At the DFT (PBE) level, Ni<sub>2</sub>PdCo<sub>3</sub> (P3m1, #156) shows a D(E) averaged from about 0.2 eV below to about 0.2 eV above E<sub>F</sub> of 1.127 states/eV per atom, a spin polarization near the Fermi level of -70.69 % and a largest local magnetic moment (spin contribution) of 1.817 Bohr magnetons. At the PBE+D3(BJ) level, Ag<sub>2</sub>Mg<sub>3</sub>Te<sub>4</sub> (P-43m, #215) shows a bulk modulus B of 42 GPa. According to TPSS, B1 hafnium mononitride has an elastic tensor component C<sub>44</sub> of 114.9 GPa, a Hill-averaged Poisson ratio of 0.261, a polycrystalline longitudinal elastic wave velocity v<sub>l</sub> of 5.978 km/s, a transverse wave speed c<sub>T</sub> in a polycrystalline solid of 3.398 km/s and a Debye temperature from elastic constants of 497.0 K. Experiment gives HfN (Fm-3m) a C44 of 150 GPa (rock salt), a Poisson's ratio of 0.28 (sound velocity) and a Debye temperature of 421 K (calorimetric). At the DFT (PBEsol) level, Al2PSb (R3m) (-1.5% biaxial strain in the (10-10) plane, other dimensions held) shows a computed minimum direct energy gap of 0.355 eV.